DFT results

Q: What does HSE06 give for ZrTeS2 (P21/m)?
A: The computed Eg (direct) is 0.82 eV, the computed SOC-corrected band gap is 0.60 eV and the computed Eg^dir (with SOC) is 0.85 eV.

Q: What does HSE06 give for LiSr₄Si₄N₈F (P4nc, no. 104)?
A: The computed Eg (direct) is 3.53 eV and the computed SOC-corrected band gap is 3.53 eV.

Q: What does HSE06 give for Li3La2NpS6 (C2/m)?
A: The computed Eg (direct) is 2.02 eV.

Task: estimate the r2SCAN+U+rVV10 result for HgMn₃Cl₈ (mercury manganese chloride) (R-3m, no. 166).
Answer: computed Eg (direct) 2.41 eV and computed SOC-corrected band gap 2.40 eV

Task: estimate the HSE06 result for Ba₄As₂O (P2₁/m, no. 11).
Answer: computed Eg (direct) 1.25 eV and computed SOC-corrected band gap 1.17 eV

Task: estimate the HSE06 result for half-Heusler TaRuSb.
Answer: computed Eg (direct) 2.60 eV, computed SOC-corrected band gap 1.28 eV and computed Eg^dir (with SOC) 2.52 eV

Q: What does r2SCAN+rVV10 give for KZn₂Cl₅ (potassium zinc chloride) (P2₁/m, no. 11)?
A: The computed Eg (direct) is 4.82 eV.

Task: estimate the r2SCAN+rVV10 result for Ra2HgO2I2 (C2/m).
Answer: computed Eg (direct) 3.71 eV and computed SOC-corrected band gap 3.31 eV

Q: What does HSE06 give for Fr₂PtCl₆ (francium platinum chloride) (Fm-3m, no. 225)?
A: The computed Eg (direct) is 3.38 eV, the computed SOC-corrected band gap is 3.20 eV and the computed Eg^dir (with SOC) is 3.20 eV.

Q: What does r2SCAN+rVV10 give for Cs₂ThBrCl₅ (I4mm, no. 107)?
A: The computed Eg (direct) is 4.94 eV and the computed SOC-corrected band gap is 4.80 eV.

Q: What does HSE06 give for RbBa2Cl5 (Immm)?
A: The computed Eg (direct) is 5.77 eV and the computed SOC-corrected band gap is 5.77 eV.

Task: estimate the HSE06 result for Ba₂V₅O₈(PO₄)₄ (Cm, no. 8).
Answer: computed Eg (direct) 1.71 eV

Task: estimate the HSE06 result for Tl₂Sr₂US₆ (thallium strontium uranium sulfide) (C2/m, no. 12).
Answer: computed Eg (direct) 2.27 eV, computed SOC-corrected band gap 2.03 eV and computed Eg^dir (with SOC) 2.07 eV

Task: estimate the HSE06 result for K₃Cu₂FeF₉ (potassium copper iron fluoride) (P-3m1, no. 164).
Answer: computed Eg (direct) 1.80 eV

Q: What does HSE06 give for Ba₂CdZnAs₂F₂ (P-4m2, no. 115)?
A: The computed Eg (direct) is 1.28 eV and the computed SOC-corrected band gap is 1.19 eV.

Task: estimate the HSE06 result for KLiYF₅ (potassium lithium yttrium fluoride) (P2₁/c, no. 14).
Answer: computed Eg (direct) 9.44 eV and computed SOC-corrected band gap 9.44 eV

Task: estimate the HSE06 result for NH₃BH₃ (Cmc2₁, no. 36).
Answer: computed Eg (direct) 7.68 eV and computed SOC-corrected band gap 7.43 eV

Task: estimate the HSE06 result for C₈H₁₀Mn₃N₈O₁₀ (P2₁/c, no. 14).
Answer: computed Eg (direct) 2.95 eV

Task: estimate the HSE06 result for Na₂TlSn₂Cl₇ (sodium thallium tin chloride) (Imm2, no. 44).
Answer: computed Eg (direct) 2.48 eV, computed SOC-corrected band gap 2.35 eV and computed Eg^dir (with SOC) 2.35 eV

Q: What does HSE06 give for Cd(VO)2(PO4)2 (Fdd2)?
A: The computed Eg (direct) is 3.25 eV.

Task: estimate the HSE06 result for ThNF (R-3m, no. 166).
Answer: computed Eg (direct) 3.29 eV, computed SOC-corrected band gap 3.26 eV and computed Eg^dir (with SOC) 3.26 eV
Experimentally, it has a band gap of 3.0 eV (approximate experimental value).

Q: What does HSE06 give for C8H17N3O5 (P21)?
A: The computed Eg (direct) is 6.50 eV and the computed SOC-corrected band gap is 6.41 eV.

Q: What does HSE06 give for AgCu6VMo5O24 (P1)?
A: The computed Eg (direct) is 2.44 eV.

Q: What does HSE06 give for 4H-ZnS (P6₃mc, no. 186)?
A: The computed Eg (direct) is 3.41 eV and the computed SOC-corrected band gap is 3.39 eV.
In experiments on ZnS (P63mc), the band gap is 3.85 eV (4H).